Computed values

Formula, Symmetry, Case, Method, Remark, Calculated electronic band gap [eV], observed
YScInN3, "P3m1, trigonal", -, PBE+rVV10L, -, 1.16, -
Zn3Ge, "I4/mmm, tetragonal", -, AM05, -, 0.00, -
In2GaAlO6, "R3, rhombohedral", -, GGA-PBE, -, 2.16, -
Al2O3, R3m, -, GLLB-SC, -, 7.24, "Al2O3 (α (sapphire), R-3c): band gap 8.8 eV"
WMoSe2Te2, "P21/m, monoclinic", under uniaxial strain of +2.25% in the [100] direction, PBE+D3(BJ), -, 0.00, -
zincblende SiGe, "F-43m, cubic", +3.6% [110]/[001] shear strain, GW (G0W0@PBE), -, 0.79, "Si0.5Ge0.5 (alloy, amorphous): optical gap 1.43 eV (film, hydrogenated a-Si,Ge:H, about 50 at.% Ge, magnetron sputtered, Tauc plot)"
rhombohedral Bi2Se3, R-3m, -, HSE06@PBE, -, 0.52, "band gap 0.27 eV (tetradymite, 298 K)"
Au2CuInSn4, "P2/m, monoclinic", "under uniaxial strain of +2.25% in the [100] direction, other dimensions fixed", GGA-PBEsol, -, 0.00, -
Hf2N2Se, P-3m1, on the lattice of Hf2N2S, HSE06, -, 1.42, -
NaCu2, "Fd-3m, cubic", -, optB88-vdW, -, 0.00, -
rocksalt rubidium bromide, -, (110)-plane biaxial strain: -1.5%, PBE0@PBE, -, 6.09, "unstrained RbBr (rock salt, Fm-3m): band gap 7.2 eV (mostly low-temperature values)"
Y2GeSiO7, "Cm, monoclinic", -, LDA, -, 4.21, -
cubic lead hafnate, -, -, HSEsol, -, 3.42, "PbHfO3 (perovskite, Pbam): band gap 3.4 eV (optical measurement)"
InGa2Sb2As, "Cm, monoclinic", -, GGA-PBEsol, -, 0.00, -
Zr4O7Te, Pmm2, -1.2% uniaxial strain along [010], GGA-PBEsol, doubtful: the gap is so narrow that the bands may be crossed or inverted, 0.14, -
GaAlBN3, P3m1, -, PBEsol0, -, 5.28, -